Simulation summary

NbVMo2 (space group F-43m) by r²SCAN → electron mean free path (EMFP) at 300 K 10.85 nm
Al₃CoCuNi (space group P3m1) by MS-PBEl → theoretical electronic band gap 0.00 eV
thiogallate-type Al₂CdSe₄, on the lattice of MgAl2Se4 by evGW0@r2SCAN → theoretical electronic band gap 3.70 eV [experiment: Al2CdSe4 (I-4): optical gap 2.95 eV (assuming a direct transition, at room temperature, by optical transmittance and reflectance, on a single crystal)]
AgCdCuSe₄Si (space group I4̄) by GGA-PBEsol (remark: doubtful) → directionally averaged lattice thermal conductivity κL at 300 K 1.409 W/m-K, κL (⊥ c, 300 K) 1.522 W/m-K, c-axis lattice thermal conductivity at 300 K 1.184 W/m-K, average κL at 300 K (isotopically pure) 1.417 W/m-K
TeO3 (space group R-3c), +3% uniaxial strain along [0001] by r²SCAN → mean atomic volume 11.5 A^3/atom [experiment: unstrained TeO3 (R-3c): volume 11.35 Å³/atom (diffraction)]
In₄S₃Se (space group Cm), +0.5% biaxial strain in the (100) plane by rVV10 → mean atomic volume 28.5 A^3/atom
SrW2Si2C (space group P4/mmm) by MACE-MPA-0 (machine-learned potential) → elastic stiffness coefficient c44 69.22 GPa, Hill-averaged Poisson ratio 0.281, longitudinal wave speed cL in a polycrystal 5.363 km/s, transverse sound velocity vt of the polycrystalline aggregate 2.960 km/s, elastic-constant Debye temperature TD 383.6 K
Al₃AsGaN₃ (space group Pm), +1.6% uniaxial strain along [100] by PET-OMat-S (machine-learned potential) (remark: without LO-TO splitting) → highest phonon wavenumber at q = 0 (without LO–TO splitting) 700 cm⁻¹
I₂O₂Pb₂Zn (space group C2/m) by rVV10 (remark: doubtful) → mh* (harmonic average over directions) 1.165 m_0
SrCuO2 (space group Cmcm) by SevenNet-0 (machine-learned potential) → mean atomic volume 13.8 A^3/atom
Ba₄OTe₃ (space group Pm3̄m) by r²SCAN → mean atomic volume 39.9 A^3/atom
Ti6InSn (space group P-6m2) by MACE-MPA-0 (machine-learned potential) → modulus of rigidity (Hill average) 16.92 GPa, isotropic Young's modulus in the Voigt–Reuss–Hill (VRH) scheme 48.40 GPa, elastic stiffness coefficient c11 142.1 GPa, elastic stiffness coefficient c12 135.2 GPa, elastic stiffness coefficient c13 70.44 GPa, elastic stiffness coefficient c33 203.9 GPa
IrV₅ (space group Cmmm) by HSE03+SOC → mean atomic volume 13.0 A^3/atom
Cs₃Po₂Se₂Ta (space group Fmm2) by r²SCAN → B0 11 GPa
CaO₆PbTi₂ (space group Pmm2) by PET-OMat-S (machine-learned potential) (remark: without LO-TO splitting) → highest phonon wavenumber at q = 0 (without LO–TO splitting) 765 cm⁻¹
W2SnS3Se3 (space group Cm), +0.8% biaxial strain in the (001) plane by r2SCAN+D3(BJ) → distance from S to its farthest first-shell neighbor 2.689 Å, out-of-plane strain ε⊥ for the (001) orientation -0.494 %
Co₂P₂Ti (space group P3̄m1) by r²SCAN → E_form -0.83 eV per atom
AlAs₇In₆ (space group I4̄m2) by GGA-PBEsol → mean atomic volume 27.4 A^3/atom
InAl4BP6 (space group P3m1) by r²SCAN → electron effective mass m* 0.17 m_0
AlSi₃W₂ (space group P4mm) by GGA-PBEsol → mean atomic volume 13.8 A^3/atom
CdI₆InRb (space group P312) by r2SCAN+D3(BJ)-ATM → E_form -1.11 eV per atom
c-N₄Zr₃ (space group I4̄3d) by AM05 → mean atomic volume 10.7 A^3/atom [experiment: volume 10.94 Å³/atom (diffraction)]
CaCdCu₄ (space group F4̄3m) by vdW-DF3-opt2 → E_form -0.17 eV per atom
AgAu₂NaSe₂ (space group C2/m) by PET-OMat-S (machine-learned potential) → mean atomic volume 28.5 A^3/atom
InAl3SbAs3 (space group P3m1), +3% biaxial strain in the (10-10) plane by LDA → mean atomic volume 25.9 A^3/atom
Se₂V (space group R3m), at 2 GPa by r2SCAN+D3(BJ) → length of lattice vector a 3.305 Å, c 18.43 Å, ρ 5.968 g/cm³, nearest-neighbor distance averaged over all atoms 2.475 Å, distance from vanadium to the closest atom in its first coordination shell 2.473 Å, distance from V to its farthest first-shell neighbor 2.478 Å
AsMgNa (space group P4/nmm) by r2SCAN+rVV10 → mean atomic volume 22.6 A^3/atom [experiment: volume 23.18 Å³/atom (diffraction)]
CN₂Ru₂Ti (space group P3̄m1) by GGA-PBEsol → lowest zone-center optical phonon frequency (negative if imaginary) -299.2 cm⁻¹
zinc-blende SiGe (space group F-43m), +1% biaxial strain in the (111) plane by r²SCAN → theoretical Eg^dir 1.854 eV
O₃SiSr (space group Pm3̄m), -1.5% uniaxial strain along [110] by PBEsol on HSE06 bands + SOC → one-third of the trace of the electron mobility tensor at 300 K 333.0 cm2/V·s, μe along the stress axis at 300 K 327.3 cm2/V·s, average μe perpendicular to the stress direction at T = 300 K 335.8 cm2/V·s
Pb2MgSSe2 (space group Imm2), on the lattice of Pb2CdSSe2 by PET-MAD-S 1.6 (machine-learned potential) → lowest zone-center optical phonon frequency (negative if imaginary) -27.88 cm⁻¹
CuTa₂ (space group Fmmm) by PET-OMat-S (machine-learned potential) (remark: without LO-TO splitting) → highest phonon wavenumber at q = 0 (without LO–TO splitting) 196 cm⁻¹